{"formula": "NaCaCeCl6", "sg": "P-31c", "xc": "r2SCAN+U shifted to the HSE06 gap", "long-wavelength refractive index": 1.60, "optical permittivity ε_opt": 2.55, "real refractive index (589 nm)": 1.61, "birefringence Δn at long wavelengths": 0.028, "Δn at 589 nm": 0.029, "Abbe number V_d": 60}
{"formula": "BaCa2LaCu", "sg": "P4/mmm", "xc": "r2SCAN", "lightness (L*)": 82, "redness (a*)": -2, "yellowness (b*)": 7, "C* value in CIELAB color space": 8}
{"formula": "CuAg5Cl8", "sg": "I-4", "xc": "r2SCAN", "average spin moment per Cu atom including induced moments [Bohr magnetons]": 1.47}
{"formula": "Pd5HfSc2", "sg": "Pbam", "xc": "r2SCAN", "unscreened Drude plasma frequency ħω_p [eV]": 3.72, "minimum unscreened plasma energy over polarizations [eV]": 3.33, "lowest plasmon energy ħω_pl [eV]": 10.32, "−ε′/ε″ (633 nm)": 0.01, "α_s (opaque sample) [%]": 42, "daylight transmittance of a 10 nm film [%]": 31}
{"formula": "PrBaLiO3", "sg": "P21/m", "xc": "r2SCAN", "cell volume per atom [Å³ per atom]": 16.6}
{"formula": "PaLi2RbBr8", "sg": "C2/m", "xc": "r2SCAN+rVV10", "formation energy from the elements [eV per atom]": -1.63}
{"formula": "U2O5 (diuranium pentoxide)", "sg": "C2/c", "xc": "r2SCAN+U", "cell volume per atom [Å³ per atom]": 16.1, "experiment": "U2O5 (Pnma): volume = 16.04 Å³/atom (diffraction)"}
{"formula": "UBaK2I8", "sg": "P2/m", "xc": "r2SCAN+U", "μ_0M_s [T]": 0.038}